Computed values

monoclinic Hf3Nb3C2N4 (C2/m) by PET-OMat-S (machine-learned potential) => formation energy -1.22 eV/atom
cubic Li2AuSn intermetallic (F-43m) by PBEsol => formation energy -0.56 eV/atom
monoclinic titanium platinum nickel silicide Ti4Pt3NiSi8 (Pm) by optB88-vdW (remark: doubtful: it includes the strain energy of another functional's geometry) => formation energy -0.43 eV/atom
MgCd2Sn3O6 (P4mm) by vdW-DF-cx (remark: doubtful: it includes the strain energy of another functional's geometry) => formation energy -1.37 eV/atom
monoclinic Zr2Nb3C2N3 (Cm) by r2SCAN (remark: doubtful: it includes the strain energy of another functional's geometry) => formation energy -1.20 eV/atom
hexagonal ordered InGa0.5Al0.5S3 (P-6m2) by r2SCAN => formation energy -0.81 eV/atom
monoclinic Sb7GaAs8 (Pm) by LDA => formation energy 0.00 eV/atom
orthorhombic nickel cobalt boride NiCoB2 (Pmn21) by RPBE (remark: doubtful: it includes the strain energy of another functional's geometry) => formation energy -0.27 eV/atom
trigonal Hf4Ti2CN5 (P-3m1) by PBE (remark: doubtful: it includes the strain energy of another functional's geometry) => formation energy -1.43 eV/atom
LiLa2ZnGa2 (P-6m2) by PBE => formation energy -0.42 eV/atom
NbMoCo6 (P-6m2) by PET-OMat-S (machine-learned potential) => formation energy -0.12 eV/atom
cubic potassium iron oxide KFeO2 (Fd-3m) by PBEsol (remark: not the ground state) => formation energy -1.17 eV/atom; vs lab value: KFeO2 (Pbca): formation enthalpy -691 kJ/mol (298 K, thermochemical tables)
monoclinic Ga3P2As (Cm) by r²SCAN+D3(BJ) (remark: doubtful: it includes the strain energy of another functional's geometry) => formation energy -0.47 eV/atom
alpha-Cs3Sb2Cl9 (P-3m1) by PBE => formation energy -1.47 eV/atom
orthorhombic Ru2RhNi intermetallic (Pmmm) by WC => formation energy 0.12 eV/atom
HfTi2N3 (I4/mmm) by PBEsol (remark: doubtful: it includes the strain energy of another functional's geometry) => formation energy -1.87 eV/atom
orthorhombic SrEuSn3 intermetallic (Pnna) by PBE+U => formation energy -0.49 eV/atom
Sc5InN6 (P2/m) by PET-OMAD-S (machine-learned potential) => formation energy -1.70 eV/atom
cubic Mo2Rh intermetallic (Fm-3m) by LDA (remark: doubtful: it includes the strain energy of another functional's geometry) => formation energy 0.86 eV/atom
tetragonal potassium niobium oxide K3NbO8 (I-42m) by PBEsol => formation energy -1.46 eV/atom
tetragonal cobalt nickel carbide CoNiC2 (P4/mmm) by r2SCAN (remark: doubtful: it includes the strain energy of another functional's geometry) => formation energy 1.37 eV/atom
rhombohedral lithium zirconium tungsten oxide Li2ZrWO6 (R3) by PBE => formation energy -2.61 eV/atom
trigonal titanium cobalt tin silicide TiCo6Sn3Si3 (P3m1) by AM05 (remark: doubtful: it includes the strain energy of another functional's geometry) => formation energy -0.33 eV/atom
hexagonal hafnium vanadium nitride HfVN2 (P-6m2) by PBE => formation energy -1.24 eV/atom